We ran B3LYP on Ti2GeC MAX phase [P63/mmc] and found that its modulus of elasticity in shear (isotropic) is 100 GPa, its orientation-averaged Young's modulus is 247 GPa, its polycrystalline Poisson's ratio ν is 0.233, its elastic constant C11 is 278 GPa, its elastic constant C12 is 89.9 GPa and its elastic constant C13 is 91.6 GPa.
When ZnSnSb2 [I-42d, #122] (at the r2SCAN+rVV10 geometry) is calculated with r²SCAN+rVV10 with independent particles and r²SCAN+rVV10's gap, the ε_inf is 17.7.
When pyrophanite (MnTiO3) [R-3] is calculated with RPBE (remark: in its own antiferromagnetic order), the total magnetic moment per atom is 0.00 μB/atom.
We ran B3LYP on FeGa3 [P4_2/mnm, #136] and found that its calculated bandgap energy is 1.43 eV.
We ran revPBE on wakefieldite (CeVO4) and found that its bulk elastic modulus is 84 GPa. As measured, it has a bulk modulus of 125 GPa (zircon, powder, 300 K, high-pressure synchrotron XRD).
When rocksalt SnTe is calculated with hybrid DFT (HSE06), the calculated Eg^dir is 0.22 eV. As measured, it has a band gap of 0.18 eV (NaCl type, 300 K).
When zircon-type HoVO4 is calculated with r²SCAN+D4, the bulk elastic modulus is 150 GPa. Experimentally, HoVO4 (I41/amd) has a bulk modulus of 143 GPa (powder, high-pressure X-ray diffraction in argon).
We ran hybrid DFT (HSE06) on B1 NaI and found that its lattice constant a is 6.490 Å. When NaI (Fm-3m) is measured, a = 6.475 Å (rock salt).
When WOCl4 [I4, #79] is calculated with HSE06+D3 (remark: D3 may have made this false), the calculated Eg^dir is 3.08 eV.
We ran DFT (r2SCAN) on C15 ZrV2 [Fd-3m, #227] (remark: in its own antiferromagnetic order) and found that its total magnetic moment per atom is 0.00 μB/atom.
We ran r²SCAN0 on CsB3O5 [P212121] and found that its calculated Eg^dir is 8.36 eV. In experiments on CsB3O5 (P212121), the optical gap is 7.42 eV (absorption edge).
We ran r²SCAN+D3 on ZrSnS3 [Pnma, #62] and found that its lattice constant a is 9.307 Å, its lattice parameter b is 3.726 Å and its unit cell dimension c is 13.804 Å. Experimentally, it has a = 9.188, b = 3.717, c = 13.839 Å (diffraction, on the paper's own axes).